DFT-LDA run on ordered CdS0.25Se0.25Te0.5 in P3m1, No. 156, P3m1-type order, 40% pairs of dissimilar atoms (remark: doubtful: it includes the strain energy of another functional's geometry) finished: total energy with respect to the P3m1 configuration with 20% unlike-atom pairs = 2.672 meV atom⁻¹
revPBE run on AgRu in Cmmm, No. 65 (remark: doubtful: it includes the strain energy of another functional's geometry) finished: E_form = 0.65 eV per atom
DFT (PBEsol) run on ZrMo5N6 in C2/m, +2% biaxial strain in the (010) plane finished: average DOS within approximately ±0.4 eV of the Fermi level = 0.419 states/eV per atom, strain-induced change in total energy = 17.75 meV atom⁻¹, mean in-plane stress σ∥ (positive = tensile) = 13.84 GPa
DFT (PBE) run on In3PdAg2Au9 in P3m1, No. 156 finished: E_form = -0.05 eV per atom
AM05 run on GeTaCSn in Pmm2 finished: E_form = 0.60 eV per atom
DFT (PBEsol) run on CoFeMn2 in Pmm2, No. 25, uniaxial strain ε = -2% along [001] (remark: doubtful) finished: calculated bandgap = 0.00 eV
SCAN run on SnPbSTe in Pmm2, No. 25 (remark: doubtful: it includes the strain energy of another functional's geometry) finished: E_form = -0.33 eV per atom
SevenNet-0 (machine-learned potential) run on NbBiBa2O6 in P4/mmm, No. 123 finished: single-crystal elastic constant C44 = 33.71 GPa
SevenNet-0 (machine-learned potential) run on RbNaH2O2 in Pm finished: lowest ω_opt(Γ) (< 0 if imaginary) = 71.24 1/cm
PBE+D3(BJ) run on GeSSe in P-3m1 (remark: without LO-TO splitting) finished: ω_max(Γ) = 380 1/cm
DFT (PBE) run on AlCo2Si2 in P-3m1, No. 164 finished: calculated bandgap = 0.00 eV
DFT (PBEsol) run on CuK5Se3 in P-62m, No. 189, -1.5% (0001) biaxial strain finished: strain-induced change in total energy = 2.831 meV atom⁻¹, mean in-plane stress σ∥ (positive = tensile) = -0.855 GPa
DFT (PBEsol) run on NbWSi4 in I4_1/amd, No. 141 finished: E_form = -0.51 eV per atom
DFT (PBEsol) run on Ca2NBr in R-3m, No. 166 finished: crystal density = 3.636 g/cm3, mean nearest-neighbor separation = 2.593 Å, a = 3.668 Å, lattice parameter c = 20.46 Å, average nearest-neighbor distance at the 3-coordinate Ca site = 2.440 Å; vs lab value: a = 3.717, c = 21.558 Å
DFT (PBE) run on HgSiN2 in P3m1, at 10 GPa (remark: doubtful) finished: average DOS within approximately ±0.2 eV of the Fermi level = 0.075 states/eV per atom
DFT (PBE) run on BaSrHf2O6 in P4/mmm, +2% uniaxial strain along [110], other dimensions held finished: strain-induced change in total energy = 4.794 meV atom⁻¹, uniaxial normal stress (compression negative) = 5.426 GPa
DFT (PBEsol) run on ordered Mg0.5Zn0.5O in P3m1, No. 156, P3m1-type order, 33% pairs of dissimilar atoms finished: total energy with respect to the P3m1 configuration with 17% unlike-atom pairs = -2.442 meV atom⁻¹
MACE-MPA-0 (machine-learned potential) run on ordered InAl0.5Ga0.5Se3 in R3, No. 146 finished: lowest ω_opt(Γ) (< 0 if imaginary) = 31.58 1/cm
DFT (PBEsol) run on cubic perovskite SnCsI3, -0.8% (111) biaxial strain (remark: doubtful: the gap is so narrow that the bands may be crossed or inverted) finished: calculated minimum direct band gap = 0.086 eV
DFT-LDA run on CdRbSb in P4/nmm, No. 129, (001) plane strained biaxially by +2.4%, remaining dimensions unchanged finished: mean in-plane stress σ∥ (positive = tensile) = 1.485 GPa
DFT (PBEsol) run on Pb2STe in C2/m finished: calculated bandgap = 0.43 eV
r2SCAN meta-GGA run on Hf4CN3 in Pm-3m, -0.5% biaxial strain in the (001) plane finished: cell volume per atom = 11.6 Å³ per atom
DFT (PBE) run on Rh3LuB in Pm-3m, No. 221 finished: average DOS within approximately ±0.2 eV of the Fermi level = 0.696 states/eV per atom, intraband plasma frequency ωp (isotropic average) = 3.644 eV, orientation-averaged ρλ product = 12.25 10⁻¹⁶ Ω m²
DFT (PBEsol) run on KNbO3 in Amm2 (remark: without LO-TO splitting) finished: ω_max(Γ) = 574 1/cm; vs lab value: highest zone-centre phonon = 600 cm⁻¹ (orthorhombic perovskite, ceramic, 300 K, Raman)